PBE0 predicts that CSi3O8 [No. 12] has a calculated electronic band gap of 5.89 eV.
GGA-PBEsol gives C11b niobium disilicide a formation energy of -0.56 eV per atom. When NbSi2 (P6222) is measured, the formation enthalpy is -0.464 eV/atom (298 K).
GFN1-xTB (tight binding) gives ordered Sn0.5Si1.5GeC [No. 156] an electronic density of states near the Fermi level (within about 0.2 eV) of 0.222 states/eV per atom.
PBE+D3(BJ) predicts that ordered Mo0.25W0.75S2 [No. 160] has a calculated minimum direct energy gap of 1.645 eV. As measured, Mo0.25W0.75S2 (alloy, P63/mmc) has an optical gap of 1.9 eV (1 layer, reflectance contrast at room temperature).
LAK gives SrGa2TiO6 [R32] a formation energy of -2.50 eV per atom.
GGA-PBE gives La2MnCoSi2 [No. 115] (biaxially strained by +2% in the (001) plane) an electronic density of states near the Fermi level (within about 0.2 eV) of 0.902 states/eV per atom, a spin polarization near the Fermi level of -20.77 %, a highest spin moment of any atom of 0.577 μB, an energy difference ΔE with respect to the unstrained lattice of 7.608 meV atom⁻¹ and a mean in-plane normal stress in the tension-positive convention of 3.051 GPa.
PET-OMat-S (machine-learned potential) predicts that ordered Sn0.5Si2Ge1.5C [No. 8] (ε_[001] = -1%, uniaxial) has a volume of 17.2 A^3/atom.
mBJ predicts that ordered PbHf0.5Zr0.5O3 [No. 99] has a hole conductivity effective mass (directional harmonic mean) of 0.733 m_0.
rVV10 predicts that GeBi3SbTe7 [P3m1] has a volume of 34.4 A^3/atom.
GGA-PBE gives GeSiCSn [No. 25] an electronic density of states near the Fermi level (within about 0.2 eV) of 0.288 states/eV per atom.
revTPSS predicts that L12 Ag3In (biaxially strained by +0.5% in the (110) plane) has an electronic density of states near the Fermi level (within about 0.2 eV) of 0.287 states/eV per atom, an average vF of 12.48 10⁵ m/s, an energy difference ΔE with respect to the unstrained lattice of 0.435 meV atom⁻¹ and a mean in-plane normal stress in the tension-positive convention of 0.940 GPa.
GGA-PBE gives BaCaSi4 [P2/m] (+1% uniaxial strain along [010]) a longest Si bond length in the first coordination shell of 2.478 Å and a mean strain normal to the load axis of -0.319 %.
GGA-PBE predicts that Zr6RhCo6In16 [No. 225] has a net magnetic moment μ of 0.00 μB/atom.
SevenNet-0 (machine-learned potential) predicts that ordered Zr0.75Ti0.25N [No. 221] has a volume of 11.8 A^3/atom.
WC predicts that In2GaSbAs2 [No. 44] (remark: doubtful) has a Debye temperature ΘD from the average sound velocity of 239.3 K.
GGA-PBE predicts that Mg14InSb [No. 187] has a D_calc of 2.607 g/cm3 and an average nearest-neighbor distance at the 12-coordinate In site of 3.194 Å.
GLLB-SC gives ordered InCl0.5I0.5 [No. 38] (+3.6% biaxial strain parallel to (001), zero out-of-plane strain) a conduction-band effective mass of 0.34 m_0.
SevenNet-l3i5 (machine-learned potential) gives Ta2Se5 [No. 65] (1 GPa) a volume of 27.7 A^3/atom.
PBE0 gives Al3PAs2 [P3m1] a calculated minimum direct energy gap of 3.665 eV.
GGA-PBE predicts that HfZr2Nb2O10 [No. 166] has a volume of 10.8 A^3/atom.
PET-OMat-S (machine-learned potential) gives tetragonal rutile vanadium dioxide (remark: doubtful: it relaxed to a cell whose proportions differ from the given one's by over 8%) a ΔE relative to I4/m of -52.05 meV atom⁻¹.
optB88-vdW gives PbHfO2S [No. 123] (15 GPa) (remark: doubtful) a hole conductivity effective mass (directional harmonic mean) of 0.183 m_0.
optB86b-vdW predicts that Sn6C5Ge [No. 25] (remark: doubtful: it includes the strain energy of another functional's geometry) has a formation energy of 0.72 eV per atom.
PBE+D3(BJ) predicts that TiSnS4 [P3m1] (+1% biaxial strain in the (0001) plane) has an energy difference ΔE with respect to the unstrained lattice of 1.867 meV atom⁻¹ and a mean in-plane normal stress in the tension-positive convention of 1.552 GPa.